Computed values

ordered Hf$_{0.75}$Zr$_{0.25}$O$_2$ (space group Amm2), vanadium at the Hf position (site 2 of 2), 1/6 substitution by HSEsol (remark: doubtful) -> calculated largest gap near E$_F$ 2.672 eV
hexagonal La$_2$O$_3$ by HSE06+D4 -> calculated largest gap near E$_F$ 5.348 eV, calculated electronic gap between occupied and empty levels 5.348 eV; vs measured: band gap 5.4 eV
ordered Hf$_{0.25}$Ti$_{0.25}$Zr$_{0.5}$O$_2$ (space group Fmm2), H at the O position (4-fold site), 1/16 substitution by HSEsol -> calculated largest gap near E$_F$ 2.649 eV, calculated electronic gap between occupied and empty levels 2.140 eV, net magnetic moment of the simulation cell (spin only) 1 Bohr magnetons, largest on-site spin moment 0.861 Bohr magnetons
alpha-CsHF$_2$ (space group I4/mcm) by SCAN -> calculated largest gap near E$_F$ 7.296 eV, calculated electronic gap between occupied and empty levels 7.296 eV
ScZnInO4 (space group R3m), neutral Zn-on-In antisite, 28-atom cell by hybrid DFT (HSE06) -> calculated largest gap near E$_F$ 3.302 eV, calculated electronic gap between occupied and empty levels 0.000 eV, net magnetic moment of the simulation cell (spin only) 1 Bohr magnetons, largest on-site spin moment 0.166 Bohr magnetons
La$_3$AgSiS$_7$ (space group P6$_3$), P at the S position (site 1 of 3), 3.57% P doping by DFT-PBE -> calculated largest gap near E$_F$ 1.685 eV, calculated electronic gap between occupied and empty levels 0.000 eV
ilmenite-type LiAsO3 (space group R-3), Bi substituting for As, 1 in 8 by HSE06@PBE -> calculated largest gap near E$_F$ 4.378 eV, calculated electronic gap between occupied and empty levels 4.378 eV
columbite TiO$_2$ by DFT-PBE -> calculated largest gap near E$_F$ 2.614 eV, calculated electronic gap between occupied and empty levels 2.614 eV; vs measured: TiO2 (Pbcn): optical gap 3.18 eV (nanostructure, roughly, taken as an indirect gap, at an unstated temperature, by EELS and diffuse reflectance, on a nanocrystalline powder)
ordered Ge$_{0.5}$Si$_{2.5}$N$_4$ (space group Pm), O at the N position (site 1 of 8), 1/16 substitution by HSE06@PBE -> calculated largest gap near E$_F$ 2.465 eV, calculated electronic gap between occupied and empty levels 1.306 eV, net magnetic moment of the simulation cell (spin only) 1 Bohr magnetons, largest on-site spin moment 0.223 Bohr magnetons
InGa3Se4 (space group P21/m) by DFT (LDA) -> calculated largest gap near E$_F$ 0.409 eV, calculated electronic gap between occupied and empty levels 0.409 eV
CdBiS$_2$Br (space group C2/m), Sb at the S position (4-fold site), 1/12 substitution by DFT (r2SCAN) -> calculated largest gap near E$_F$ 1.028 eV, calculated electronic gap between occupied and empty levels 0.161 eV
ordered In$_{1.5}$Ga$_{0.5}$O$_3$ (space group R3) by PBE0@PBE -> calculated largest gap near E$_F$ 3.306 eV, calculated electronic gap between occupied and empty levels 3.306 eV